Simulation summary

Mg3Cu2In in P4/mmm was studied in HSE12, where its density of states within about 0.2 eV of the Fermi level equals 0.259 states/eV per atom.

Sc4Se3SCl4 in Fmm2 was studied in HSE06+D3(BJ) (remark: without LO-TO splitting), where its highest zone-center phonon equals 342 cm-1.

RbKP2F8 in C2 was studied in PET-MAD-S 1.6 (machine-learned potential), where its volume equals 17 Å³/atom.

ordered RbAgSe0.5Te0.5 in P-6m2, hexagonal ((10-10)-plane biaxial strain: -2%) was studied in r2SCAN+SOC, where its volume equals 31 Å³/atom.

Within LDA, CaBi2ZrO6 in R3 (at 4.5 GPa) is found to have a volume of 14 Å³/atom.

Within r2SCAN, GaAl3N4 in R-3m (-2% biaxial strain in the (0001) plane) is found to have an energy relative to the unstrained cell of 16.70 meV/atom and a mean in-plane stress, positive in tension of -15.98 GPa.

B20 PtAl in P213, cubic was studied in HSE06, where its density of states within about 0.2 eV of the Fermi level equals 0.155 states/eV per atom.

When SnO2 (P42/mnm) is measured, the band gap is 3.6 eV (bulk). rutile SnO2 was studied in r2SCAN+rVV10, where its calculated band gap equals 1.6 eV.

ordered RbAuSe0.75S0.25 in Imm2, orthorhombic was studied in PET-OMAD-S (machine-learned potential), where its transverse speed of sound in a polycrystal equals 0.994 km/s and its elastic Debye temperature equals 105.0 K.

Within HSE06+D3(BJ), LiSO3F in C2/m (remark: without LO-TO splitting) is found to have a highest zone-center phonon of 1370 cm-1.

ordered WSe0.5STe0.5 in Cm, monoclinic (uniaxial strain ε = -0.5% along [001]) was studied in rVV10, where its energy relative to the unstrained cell equals 0.283 meV/atom and its uniaxial stress, positive in tension equals -0.854 GPa.

Within MACE-MPA-0+D3(BJ) (machine-learned potential), CaZn3O4 in P-4m2, tetragonal is found to have a bulk modulus of 107 GPa.

TiPd7 in Fm-3m, cubic ((001)-plane biaxial strain: +3%) was studied in HISS, where its density of states within about 0.2 eV of the Fermi level equals 0.520 states/eV per atom, its energy relative to the unstrained cell equals 15.37 meV/atom and its mean in-plane stress, positive in tension equals 4.937 GPa.

Within WC, Lu2AlSi2 in Immm, orthorhombic (remark: doubtful: it includes the strain energy of another functional's geometry) is found to have a formation energy of -0.7 eV/atom.

Within LDA (VWN), full-Heusler MnRh2Sb in Fm-3m, cubic is found to have a density of states within about 0.2 eV of the Fermi level of 1.053 states/eV per atom, a mean Fermi velocity of 2.852 10⁵ m/s, a spin polarisation near the Fermi level of -35.21 % and a largest spin moment on one atom of 3.711 μB.

Within PET-MAD-S 1.6 (machine-learned potential), FeB-type TiSi in Pnma (+1.6% biaxial strain in the (100) plane) is found to have an energy relative to the unstrained cell of 6.622 meV/atom and a mean in-plane stress, positive in tension of 4.362 GPa.

V4C3O in Cmmm, orthorhombic was studied in PBEsol, where its formation energy equals -0.9 eV/atom.

ordered SrZn1.5Cd0.5O3 in C2, monoclinic was studied in r2SCAN+D3(BJ), where its electron effective mass equals 0.28 m_e.

SnGeSiO6 in P312, trigonal (-4.5% biaxial strain in (0001), no Poisson relaxation) was studied in optB88-vdW, where its energy relative to the unstrained cell equals 83.64 meV/atom and its mean in-plane stress, positive in tension equals -32.65 GPa.

When TiO (Fm-3m) is measured, the volume is 9.11 Å³/atom (diffraction). Within rSCAN, ε-TiO is found to have a volume of 10 Å³/atom.

Within PET-MAD-S 1.6 (machine-learned potential), V2In in I4/mmm is found to have a formation energy of 0.0 eV/atom.

Within MS-B86bl, Y2N in P-3m1, trigonal is found to have a volume of 21 Å³/atom.

Within HSE06, Rb2LiIrBr6 in P-3m1, trigonal is found to have a calculated band gap of 3.0 eV.

Within r2SCAN, Th2NSbO in P3m1 is found to have a formation energy of -2.3 eV/atom.